CuAu-I ordered InGaAs2 | HSEsol | calculated minimum direct band gap 0.279 eV; vs experiment: Ga0.5In0.5As (alloy, F-43m): band gap = 0.81 eV
Pb2BiNbO6 (Pmm2) | PBE | calculated minimum direct band gap 1.642 eV
Na2GeO3 (Cmc21), under biaxial strain of +2.25% in the (001) plane | HSE06@PBE | calculated minimum direct band gap 4.948 eV
CsCu2Cl3 (Cmcm), under biaxial strain of +3% in the (001) plane | PBEsol | calculated minimum direct band gap 1.930 eV; vs experiment: CsCu2Cl3 (Cmcm): optical gap = 4.33 eV (film, 90 K, optical absorption)
ZrS2 (Pca21), -1.5% [100] uniaxial strain | rev-vdW-DF2 | calculated minimum direct band gap 1.061 eV
InGa2Al2Sb5 (Cm) | RPBE | calculated minimum direct band gap 0.355 eV
Sc2In3B3N8 (Pm) | HSE06 | calculated minimum direct band gap 1.945 eV
α-NaOH, -4.5% [010] uniaxial strain | SCAN | calculated minimum direct band gap 3.543 eV
zinc-blende CdSe (F-43m) | PW91 | calculated minimum direct band gap 0.566 eV; vs experiment: band gap = 1.7 eV (zincblende, 300 K)
SnSi3 (R3m), +3% strain along [0001], no Poisson relaxation | PBE (remark: doubtful: the gap is so narrow that the bands may be crossed or inverted) | calculated minimum direct band gap 0.271 eV
InGaN2 (P3m1) | GW (G₀W₀@PBE) | calculated minimum direct band gap 0.721 eV; vs experiment: In0.5Ga0.5N (alloy, wurtzite, P63mc): band gap = 1.75 eV (film, 295 K, optical absorption)
MgCd2ZnO4 (P3m1) | PBEsol | calculated minimum direct band gap 0.313 eV
InGaAl2Sb4 (P-4m2) | GW (G₀W₀@PBE) | calculated minimum direct band gap 0.828 eV
Ba4MgZnAs4 (I222), under biaxial strain of -2.25% in the (001) plane | HSE06@PBE (remark: doubtful: the step to a band edge, which was taken from another method's bands, may not hold here) | calculated minimum direct band gap 1.364 eV
diamond (C) | PBE0@PBE | calculated minimum direct band gap 7.641 eV; vs experiment: smallest direct gap = 7.3 eV (diamond, Γ25'v to Γ15c)
LiScF4 (R-3m), P = 7.5 GPa | PBEsol | calculated minimum direct band gap 5.909 eV
alpha-quartz SiO2 (P3221) | B3LYP | calculated minimum direct band gap 8.081 eV; vs experiment: SiO2 (P42/mnm): optical gap = 8.75 eV (single crystal, 290 K, optical absorption threshold)
WMo3S8 (Cm), -2% [010] uniaxial strain | HSE06@PBE | calculated minimum direct band gap 2.074 eV
NaTa3O8 (Pmmn), +2.4% uniaxial strain along [010], other dimensions held | HSE06@PBE | calculated minimum direct band gap 5.077 eV
Mg2ScTaO6 (Pmm2) | HSE06 | calculated minimum direct band gap 4.218 eV
HgCd2S2Se (P3m1), -1.6% biaxial strain in the (0001) plane | LAK | calculated minimum direct band gap 0.713 eV
Ti2Se3S, 2D sheet, +4.5% in-plane biaxial strain | HSE06 | calculated minimum direct band gap 1.754 eV
ZnSiN2 (R3m), under biaxial strain of -0.8% in the (0001) plane | PBE0@PBE | calculated minimum direct band gap 2.782 eV
Cd3S2Se (R3) | HSE06@PBE | calculated minimum direct band gap 1.732 eV
corundum-type In2O3, under biaxial strain of -1% in the (0001) plane | HSE06@PBE | calculated minimum direct band gap 2.753 eV; vs experiment: unstrained In2O3 (Ia-3): band gap = 2.6 eV
Ba2TiSnO6 (Fm-3m), P = 6 GPa | GW (G₀W₀@PBE) | calculated minimum direct band gap 4.954 eV
CaV2O6 (Fm-3m) | HSEsol | calculated minimum direct band gap 0.819 eV
HfZr3O8 (Amm2), +1.5% [100] uniaxial strain | HSE06@PBE | calculated minimum direct band gap 6.200 eV
TiSiO4 (P2) | LDA | calculated minimum direct band gap 3.816 eV
LiScAlNbO6 (Pm) | PBE | calculated minimum direct band gap 3.896 eV
TaAsO5 (Pnma) | PW91 | calculated minimum direct band gap 2.914 eV
2H-PbI2, -2.25% (0001) biaxial strain, out-of-plane dimension fixed | GW (G₀W₀@LDA) | calculated minimum direct band gap 3.023 eV; vs experiment: unstrained PbI2 (P-3m1): band gap = 2.5 eV